{"compound": "Cr3Ir2Au2", "space_group": "I4/mmm, no. 139", "method": "r²SCAN", "average volume per atom [Å³/atom]": 14.9}
{"compound": "Na2Li6Ir6As7", "space_group": "P-6, no. 174", "method": "r²SCAN+rVV10", "net magnetization [μ_B/atom]": 0.00}
{"compound": "ordered Mg1.25Cd0.75HfO4", "space_group": "C2, no. 5", "method": "r²SCAN+rVV10", "ΔE_f [eV/atom]": -2.97}
{"compound": "Zr3Al(2 1 1) slab", "space_group": "Pm-3n, no. 223", "method": "r²SCAN", "workfunction [eV]": 3.64}
{"compound": "NdRuSiH", "space_group": "P4/nmm", "method": "r²SCAN", "K_0 [GPa]": 97}
{"compound": "Tl6HgMoP8O16F16", "space_group": "C2/m", "system": "(101) surface", "method": "r²SCAN+rVV10", "E_surf [J m-2]": 1.13}
{"compound": "NiCuZn2", "space_group": "P4/mmm", "system": "(102) surface", "method": "the study of adsorption in HSE06 (starting from r²SCAN's structures)", "hydrogen adsorption energy calculated with the HSE06 hybrid functional [eV]": -0.56, "CH3 adsorption energy (HSE06) [eV]": 1.05, "HSE06 adsorption energy difference E_ads(H) − E_ads(CH3) [eV]": -1.60}
{"compound": "K2SeO3", "space_group": "P-3m1, no. 164", "method": "r²SCAN", "density [g/cm3]": 2.97, "energy relative to the most stable decomposition products [meV/atom]": 7, "cohesive energy [eV/atom]": 3.72, "measured": "K2SeO3 (phase not stated): density 2.851 g/cm³"}
{"compound": "LiAlGeSiN4", "space_group": "Pc, no. 7", "method": "G0W0 with spin-orbit coupling", "calculated electronic band gap [eV]": 5.63}
{"compound": "Th5Si4", "space_group": "P6/mmm, no. 191", "method": "r²SCAN", "average volume per atom [Å³/atom]": 24.8}
{"compound": "PbBi2O4", "space_group": "P2", "method": "optB86b-vdW", "calculated ΔE (lowest direct gap − fundamental gap, free-standing 1L) [eV]": 0.01, "ionisation energy of a free-standing layer [eV]": 4.56, "vacuum level difference across the freestanding monolayer [eV]": 0.00, "calculated band gap shift of the free-standing single layer relative to the bulk [eV]": 0.07, "total magnetic moment per area of an isolated single layer [μB per nm²]": 0}
{"compound": "Sr6Nb7O21", "space_group": "R-3", "method": "r²SCAN", "shear modulus of elasticity [GPa]": 100, "Young's modulus of elasticity [GPa]": 256}
{"compound": "Zr4Si4As2SeS", "space_group": "P4mm", "method": "r²SCAN", "K_0 [GPa]": 124}
{"compound": "CeHf2N4", "space_group": "Cmcm, no. 63", "method": "r²SCAN", "density [g/cm3]": 10.19, "energy relative to the most stable decomposition products [meV/atom]": 5, "cohesive energy [eV/atom]": 6.95, "electronic density of states at the Fermi level N(E_F) [per eV per atom]": 0.01}
{"compound": "SiS2", "space_group": "P4_2/nmc, no. 137", "method": "r²SCAN", "average volume per atom [Å³/atom]": 21.9, "measured": "SiS2 (I-42d): volume 21.34 Å³/atom (diffraction)"}
{"compound": "SrLaTa4N8", "space_group": "Amm2, no. 38", "method": "r²SCAN", "average volume per atom [Å³/atom]": 12.4}
{"compound": "G-phase Sc6Co16Si7", "method": "r²SCAN", "shear modulus of elasticity [GPa]": 96, "Young's modulus of elasticity [GPa]": 241}
{"compound": "ordered GeTe0.2Se0.8", "space_group": "C2/m, no. 12", "method": "HSEsol", "net magnetization [μ_B/atom]": 0.00}
{"compound": "Zn2P2O7", "space_group": "C2/c, no. 15", "system": "carriers: electrons", "method": "HSE", "smallest HSE06 direct gap between the first and second conduction bands near the band edge (up to 5 eV) [eV]": 2.04}
{"compound": "Co2NiSi", "space_group": "F-43m, no. 216", "method": "r²SCAN", "net magnetization [μ_B/atom]": 0.89}
{"compound": "NiMnSn2O6", "space_group": "R-3", "system": "element: Mn", "method": "PBEsol+U+V", "average U value from linear response theory [eV]": 6.61, "mean linear-response V (metal–ligand) [eV]": 0.81, "d-projected weight at the valence-band maximum (VBM) within PBEsol+U+V [%]": 24}
{"compound": "Y2ZrC2", "space_group": "P-3m1, no. 164", "method": "r²SCAN+rVV10", "ΔE_f [eV/atom]": -0.64}
{"compound": "Sm23Mg4Pt7", "space_group": "P6_3mc, no. 186", "system": "interstitial H atom (H_{i})", "method": "r²SCAN", "remark": "4f moments left out", "H binding energy (one added atom) [eV]": 0.93, "excess volume of the cell with one added H atom over the pristine cell [Å^3]": 3.4, "net spin moment change of the simulation cell after inserting one hydrogen atom [μB]": -1.3}
{"compound": "TlScGeS4", "space_group": "P2_1, no. 4", "method": "r²SCAN", "average volume per atom [Å³/atom]": 24.0}